First-principles data

- wurtzite InP (space group P6₃mc): B3PW91 computed VBM–CBM gap 1.48 eV [measured: InP (P63mc): band gap = 1.42 eV (nanostructure, 300 K, photoluminescence)]